DFT results

crystal & symmetry & case & lab value & theory & formation energy [eV per atom] \\
\hline
W3MoO8 & P1 & no spin & - & r²SCAN & -2.07 \\
Eu2F2HI & P3m1, No. 156 & - & - & r²SCAN & -2.66 \\
B2O6U & C2/c, No. 15 & - & formation enthalpy -2543 kJ/mol (298.15 K, reaction calorimetry) & r2SCAN+rVV10 & -2.89 \\
AsCsO4Zn & Pna21, No. 33 & - & - & r2SCAN+rVV10 & -1.77 \\
barium iron vanadium oxide Ba2FeVO5 & Cmmm, No. 65 & - & - & r2SCAN+U & -2.59 \\
USiTe3 & R-3 & - & - & PBE & -0.31 \\
cesium niobium bromide CsNbBr3 & P63/mmc, No. 194 & - & - & PBE & -1.13 \\
lithium iron niobium oxide Li2Fe3NbO8 & Cc, No. 9 & - & - & r2SCAN+U & -2.13 \\
intermetallic SrMn2Bi2 & I4/mmm, No. 139 & - & - & r2SCAN+rVV10 & -0.45 \\
cobalt iron scandium oxide CoFe3Sc2O8 & Imm2, No. 44 & - & - & r2SCAN+U & -2.38 \\
Hf2Co & I4/mcm & - & - & PBE & -0.29 \\
gallium hafnium oxide Ga2Hf5O13 & Cm, No. 8 & non-spin-polarized & - & PBE & -2.98 \\
rubidium mercury sulfide Rb2Hg3S4 & Ibam, No. 72 & - & - & r²SCAN & -0.70 \\
potassium fluoride K35F39 & P2/m, No. 10 & non-spin-polarized & - & r2SCAN+rVV10 & -2.80 \\
lanthanum copper iron oxide La4CuFe3O12 & P-1, No. 2 & - & - & PBE+U & -2.64 \\
intermetallic Li3Bi & R3m, No. 160 & - & Li3Bi (Fm-3m): formation enthalpy -230 kJ/mol (298 K, thermochemical tables) & PBE & -0.53 \\